Computed values

1. β-LiPb (Pm-3m): DFT-PBEsol ωln 6.2 meV, London magnetic penetration depth of the defect-free crystal 28 nm, intrinsic coherence length ξ0 423 nm, superconducting gap variation over the Fermi surface 34 %, electron–phonon coupling constant times mean square phonon energy 106 meV²
2. tetragonal La3YSb2 (P-4m2): DFT-PBEsol net magnetization 0.00 μB/atom
3. rhombohedral LiBi2InTe4 (R-3m): r2SCAN+rVV10 lowest optic-mode frequency ω_opt,min 31 1/cm, wavenumber of the highest vibrational mode at the Brillouin zone center with TO–LO splitting 244 1/cm
4. tetragonal MgRh2Si2 (I4/mmm): DFT-r2SCAN net magnetization 0.00 μB/atom
5. orthorhombic NbVO5 (Cmcm): r2SCAN+rVV10 theoretical VBM–CBM gap 1.33 eV
6. monoclinic PbLa4I5 (C2/m): PET-MAD, quasi-harmonic to first order, on a structure that the potential relaxed and DFT didn't orientationally averaged coefficient of linear thermal expansion α at room temperature from a machine-learned interatomic potential 11.0 ppm/°C, average linear CTE (300–1000 K, MLIP) 11.2 ppm/°C, MLIP-predicted mode-averaged Gruneisen parameter at room temperature 0.71, constant-volume temperature derivative of pressure at room temperature from a machine-learned force field 0.70 MPa/K
7. rhombohedral K3Cu3As2 (R-3m), temperature: 600, doping: 20: r2SCAN's bands with HSE06's correction to the gap (with spin-orbit coupling) theoretical Eg with SOC (negative values indicate band overlap) 2.02 eV
8. hexagonal Mg6PdAl2 (P-62m), compare: mixture: PBEsol against the same mixture PBEsol energy relative to the mixture of competing phases 60 meV per atom
9. rhombohedral MgAl2Te4 (R-3m), element: Te: r2SCAN, with a core hole site-averaged tellurium 3d5/2 XPS binding energy calculated with a core hole 572.65 eV, maximum Te 3d5/2 BE difference between sites 1.27 eV
10. perovskite KMgH3, temperature: 300, carriers: holes, doping: 19: DFT-r2SCAN deformation potential E_def of the valence band 0.3 eV, electronic relative permittivity εel provided to AMSET 3.3, static dielectric constant used in AMSET 8.5, effective POP energy 116 meV, longitudinal elastic constant cl (input to AMSET) 84 GPa
11. Li3MgPd2Ge2 (R3m): r2SCAN, from the optical spectrum free-carrier plasma energy 6.89 eV
12. Sr2BeO3 (Cmce): DFT-r2SCAN hole effective mass in the heaviest direction 6.97 m_0, splitting between the top two valence bands at the VBM 0.12 eV, smallest vertical gap to the next band up among states near the conduction band edge 0.18 eV, smallest separation ΔE_min to the next band for near-edge hole states 0.00 eV, abs(Ec↑ − Ec↓) 0.00 eV, energy separation between the VBM and the opposite-spin valence band edge 0.00 eV
13. tetragonal LaNi2P2 (I4/mmm): DFT-r2SCAN direction-averaged CLTE at room temperature (full QHA with r2SCAN) 7.9 ppm/°C, magnitude of negative relative to positive mode contributions to the thermal expansion coefficient at room temperature (r2SCAN) 11 %
14. hexagonal Cs2Ni3P3 (P-6m2): r2SCAN+rVV10 calculated density 4.99 g/cm3, atomization energy per atom 3.86 eV atom⁻¹, electronic DOS g(EF) 0.515 per eV per atom
15. tetragonal ordered In0.5Ga0.5S (I4/mcm): DFT-HSE06 theoretical Eg (direct) 0.48 eV
16. orthorhombic Ta2Co2Si (Immm): DFT-PBE formation energy from the elements -0.44 eV atom⁻¹
17. orthorhombic YbZn (Cmcm): DFT-r2SCAN calculated density 8.32 g/cm3, signed distance to the hull of all other phases (positive above) 61 meV per atom, atomization energy per atom 2.05 eV atom⁻¹, electronic DOS g(EF) 1.31 per eV per atom
18. rhombohedral Cs3AuTe2 (R-3c): DFT-r2SCAN dn_avg/dP 51.84 10⁻³ per GPa, largest longitudinal-mode acousto-optic figure of merit 176.4 10⁻¹⁵ s³/kg, max. Brillouin FOM (n⁷p²/ρv) 768.1 10⁻⁹ m² s/kg
19. orthorhombic MgIn2Te3 (Immm): DFT-PBEsol net magnetization 0.00 μB/atom
20. rhombohedral Pt4Sn3As2Se3 (R3): DFT-r2SCAN formation energy from the elements -0.60 eV atom⁻¹
21. orthorhombic Ba3TiNb2O10 (Cmcm): DFT-r2SCAN calculated density 5.88 g/cm3, signed distance to the hull of all other phases (positive above) 15 meV per atom, atomization energy per atom 6.50 eV atom⁻¹
22. zircon-type ScPO4 (I4_1/amd): r2SCAN+D4 formation energy from the elements -3.22 eV atom⁻¹
23. rhombohedral La2YbY2 (R-3m): DFT-r2SCAN calculated density 5.79 g/cm3, atomization energy per atom 3.58 eV atom⁻¹, electronic DOS g(EF) 1.136 per eV per atom
24. BaHg2P2 (P-3m1): DFT-HSE06 theoretical VBM–CBM gap 0.00 eV
25. tetragonal LiTiPt2 (I4/mmm): DFT-r2SCAN formation energy from the elements -0.92 eV atom⁻¹
26. monoclinic Ga2O3 (Cc): r2SCAN, harmonic softest optical mode frequency at the Γ point (r2SCAN, negative for an unstable mode) 67 1/cm, r2SCAN maximum zone-center phonon frequency without the nonanalytic correction 774 1/cm, r2SCAN minimum phonon frequency ω_min over cell-doubling modes (< 0 if imaginary) 40 1/cm, r2SCAN imaginary soft-mode frequency (most negative value, 0 if none) 0 1/cm, phonon cutoff frequency from r2SCAN 784 1/cm, average phonon frequency (r2SCAN) 389 1/cm [lab value: Ga2O3 (C2/m): highest zone-centre phonon 767 cm⁻¹ (at room temperature, by Raman scattering, on a single crystal)]
27. CsHBr2 (C2/m): DFT-r2SCAN calculated density 3.72 g/cm3, atomization energy per atom 2.58 eV atom⁻¹
28. trigonal Na3ZrN2 (P-3m1): DFT-r2SCAN cell volume per atom 19.8 Å^3/atom
29. monoclinic Hg3Sb2OF6 (C2): DFT-r2SCAN theoretical Kane energy EP of the lowest direct interband transition 4.54 eV
30. orthorhombic Mg6Hg3Ga2 (Ibam): DFT-r2SCAN cell volume per atom 20.7 Å^3/atom
31. monoclinic BaP2O6 (P2_1/c): r2SCAN+rVV10 (remark: without LO-TO splitting) highest Γ-point phonon frequency 1303 1/cm
32. Pa3Te (Pm-3m): linear response in PBEsol electron-phonon coupling constant 0.20